[hybrid DFT (HSE06)] Dy2Ge2O7 (No. 12): mean atomic volume = 14.1 Å³ per atom
[DFT (r2SCAN)] Cd2SnGeP4 (No. 82), (103) facet: γ_surf = 0.75 J/m²
[DFT (r2SCAN)] Cu3PSe2S2 (No. 31): maximum electromechanical coupling coefficient k_t² = 0.3 %, d_33,max = 1.8 pC/N, largest e_33 over all crystal orientations = 0.21 C/m2, largest thin-film transverse piezoelectric coefficient e31,f = 0.14 C/m2, piezoelectric voltage coefficient g_33 along the direction of its maximum = 16.8 mV m/N, maximum piezoelectric energy-harvesting FOM (e31,f)²/(ε_0ε_r) = 0.2 GPa
[DFT (r2SCAN)] Fe2Ni (No. 63), (111) facet: γ_surf = 2.46 J/m²
[DFT (r2SCAN)] Tb3Pt4Ga7 (C2/m): ratio of the two largest principal plasma energies (smaller/larger) = 0.66, total solar absorptance of a smooth, flat surface = 36 %, visible light transmittance of a film 10 nm thick = 23 %, LSPR quality factor −ε′/ε″ (λ = 633 nm) = 0.34, 633 nm reflectivity = 62 %, reflectivity difference ΔR between polarisations at λ = 633 nm = 3 points
[DFT (r2SCAN)] Ca3Al2Ge2 (Immm): mean atomic volume = 24.8 Å³ per atom
[Meep, on r2SCAN+rVV10] AgHgO2 (No. 14): extinction ratio of the wire grid at 365 nm = 10.5 dB, wire grid polarizer transmission (365 nm) = 69 %
[HSEsol] Ba3WN4 (No. 61): calculated E_g^dir = 2.87 eV, density = 6.45 g/cm^3, energy relative to competing phases = -185 meV/atom
[DFT (r2SCAN)] Zr3GaO (Cmcm): resistivity–mean free path product = 18.1 10⁻¹⁶ Ω m², minimum ρλ over the transport axes = 9.5 10⁻¹⁶ Ω m², product of bulk resistivity and mean free path along the least favourable axis = 53.0 10⁻¹⁶ Ω m², majority-minus-minority spin polarisation of the current = 0.00 %
[hybrid DFT (HSE06)] In3AlP4 (P-43m): calculated E_g^dir = 2.07 eV; vs measured: In3AlP4 (alloy, P63mc): band gap 2.05 eV (nanostructure, 300 K, cathodoluminescence)
[DFT (PBEsol)] Ca5CuPb3 (P63/mcm), (0001) surface: γ_surf = 0.66 J/m²
[rev-vdW-DF2] Ba7In3O2 (No. 65): magnetization M = 0.00 μB/atom